Simulation summary

formula & space group & case & theory & remark & highest zone-center phonon frequency [cm⁻¹] & experimental value \\
\hline
LiBPbO$_{4}$ & I$\bar{4}$, #82 & - & DFT-PBEsol & without LO-TO splitting & 914 & - \\
MoP & P$\bar{6}$m2, #187 & under 6 GPa & PET-OMAD-S (machine-learned potential) & without LO-TO splitting & 418 & MoP (P-6m2) at ambient pressure: highest zone-centre phonon = 409 cm⁻¹ (single crystal, Raman at room temperature) \\
SnKAs & P6$_{3}$mc, #186 & - & rev-vdW-DF2 & without LO-TO splitting & 209 & - \\
m-NbLaO$_{4}$ & - & - & PET-OMAD-S (machine-learned potential) & without LO-TO splitting & 760 & highest zone-centre phonon = 803.4 cm⁻¹ (monoclinic fergusonite, powder, 300 K, Raman spectroscopy) \\
In3GaAs4 & P-4m2 & - & DFT-PBEsol & without LO-TO splitting & 240 & - \\
chalcopyrite GaCuTe$_{2}$ & - & - & PET-OMAD-S (machine-learned potential) & without LO-TO splitting & 202 & - \\
TiC$_{2}$ & P6/mmm, #191 & lattice fixed to that of TiB$_{2}$ & PET-OMat-S (machine-learned potential) & without LO-TO splitting & 459 & - \\
BaMg2Sb2 & P-3m1 & +1.6% biaxial strain in the (0001) plane & DFT-PBEsol & without LO-TO splitting & 235 & - \\
ZrHf$_{2}$CN$_{2}$ & P3m1, #156 & - & DFT-PBEsol & without LO-TO splitting & 604 & - \\
α-Zr & P63/mmc & at 2 GPa & DFT-r2SCAN & without LO-TO splitting & 154 & - \\
CdPbSe$_{2}$ & R$\bar{3}$m, #166 & - & PET-OMAD-S (machine-learned potential) & without LO-TO splitting & 157 & - \\
L1₁-ordered CuPt & - & +4.5% strain applied along the [0001] axis & SevenNet-0 (machine-learned potential) & without LO-TO splitting & 195 & - \\